In the lab, HgTe (F-43m) shows a volume of 33.85 Å³/atom (diffraction). rock-salt HgTe in Fm-3m was studied in PET-OMat-S (machine-learned potential), where its atomic volume equals 29.1 A^3/atom.
Within DFT-LDA, Ti₂Pd₃Au₄ in C2/m is found to have an average DOS within approximately ±0.4 eV of the Fermi level of 0.483 states/eV per atom.
Within rVV10, a substitutional Te impurity (Te_{I}) (site 3 of 4) in I in C2 (sublattice concentration 1/24) is found to have a unit-cell parameter a of 7.687 Å, a lattice parameter b of 4.477 Å, a lattice constant c of 14.81 Å, a mean distance between the dopant and its 2 nearest neighbours of 2.949 Å and a per-atom volume change ΔV/V0 of -0.434 %.
Within AM05, a Ti₃Pd₃Ge₂Si(10-10) slab in P-62m (22.6 Å thick) (remark: doubtful: it includes the strain energy of another functional's geometry) is found to have a surface formation energy of 2.25 J/m^2.
A neutral Cu interstitial in Fe2P2O7 in P21/c (44-atom cell, from the pure elements) was studied in r2SCAN+rVV10, where its defect formation enthalpy ΔHf equals 3.58 eV.
A neutral Mg-on-Si antisite (site 1 of 2) in Mg2Si in P-62m (54-atom cell) was studied in r²SCAN, where its average DOS within approximately ±0.4 eV of the Fermi level equals 0.233 states/eV per atom.
Within GGA-PBEsol, Mn3Fe8Si5 in Pm-3m is found to have a unit-cell parameter a of 5.506 Å.
a Sr₂Sb₂Te(101) slab in I4/mmm (4.2 Å thick) was studied in MS0, where its ionization potential (IP) equals 3.42 eV.
A substitutional Ti impurity at the Ta site (Ti_{Ta}) in TaNbW₄ in P-3m1 (sublattice concentration 1/6) was studied in r²SCAN, where its unit-cell parameter a equals 4.522 Å, its lattice constant c equals 5.554 Å, its mean distance between the dopant and its 8 nearest neighbours equals 2.769 Å and its per-atom volume change ΔV/V0 equals -0.325 %.
La₅Co₂Ge in Fmmm was studied in BEEF-vdW, where its average DOS within approximately ±0.4 eV of the Fermi level equals 0.994 states/eV per atom.
A neutral Zr vacancy defect (Vac_{Zr}) (site 2 of 5) in Zr₁₂AgAl₃ in P4/mmm (32-site supercell, all Δμ = 0 relative to the elemental phases) was studied in r²SCAN, where its defect formation enthalpy ΔHf equals 2.07 eV.
A substitutional Ca impurity at the In site (Ca_{In}) in wolframite InTaO₄ in P2/c (sublattice concentration 1/4) was studied in DFT-LDA (remark: doubtful: it includes the strain energy of another functional's geometry), where its energy of substitution equals -1.28 eV.
Within GGA-PBEsol, the (111) surface of Mg3Ga in Pm-3m (12.4 Å film) (remark: doubtful) is found to have an average DOS within approximately ±0.2 eV of the Fermi level of 0.419 states/eV per atom.
BaInBi₄ in F-43m was studied in GGA-PBEsol, where its K0 equals 42 GPa.
A substitutional Mg impurity at the In site (Mg_{In}) (site 1 of 4) in CaY₂In₉ in P4/mmm (sublattice concentration 1/18) was studied in r²SCAN, where its unit-cell parameter a equals 4.633 Å, its lattice constant c equals 13.81 Å, its mean distance between the dopant and its 12 nearest neighbours equals 3.249 Å and its per-atom volume change ΔV/V0 equals -0.519 %.
Within HSEsol, the (010) surface of Sn2Ge3S2Se3 in Cm (4.0 Å film) is found to have a theoretical band gap Eg of 1.63 eV.
Ga substituting for As in Sb2AsS2 in C2/m (1 in 6) was studied in r2SCAN+rVV10, where its unit-cell parameter a equals 10.95 Å, its lattice parameter b equals 3.981 Å, its lattice constant c equals 12.47 Å, its mean distance between the dopant and its 3 nearest neighbours equals 2.560 Å and its per-atom volume change ΔV/V0 equals 0.885 %.
A neutral As vacancy (site 1 of 4) in Zr3TiAs4 in P3m1 (32-atom cell) was studied in HSE, where its average DOS within approximately ±0.4 eV of the Fermi level equals 0.371 states/eV per atom.
Within SG4, Ba₂Au₆Ge₃ in P-62m (remark: doubtful: it includes the strain energy of another functional's geometry) is found to have a ΔHf of -0.42 eV/atom.
Within r2SCAN+rVV10, a substitutional Pb impurity at the Au site (Pb_{Au}) in Cs₅AuO₂Se in P4/mmm (sublattice concentration 1/4) is found to have a theoretical largest Eg near the Fermi energy of 0.724 eV and a theoretical ε(lowest unoccupied) − ε(highest occupied) of 0.724 eV.
Within GGA-PBEsol, TiMnFe₄ in F-43m is found to have an average DOS within approximately ±0.4 eV of the Fermi level of 0.975 states/eV per atom, a spin polarisation in the vicinity of the Fermi level of 12.55 % and a maximum site-projected spin moment of 3.235 μB.
Within optPBE-vdW, a Pt₂NiAg(110) slab in P4/mmm (3.9 Å thick) (remark: doubtful: it includes the strain energy of another functional's geometry) is found to have a surface formation energy of 1.78 J/m^2.
ZrPb in Pnma was studied in HSE, where its theoretical band gap Eg equals 0.00 eV.
Within r²SCAN, a substitutional C impurity at the O site (C_{O}) (6-fold site) in BaZrO₃ in I4/mcm (dopant: C, 16.7%) (remark: doubtful) is found to have a maximum site-projected spin moment of 1.236 μB.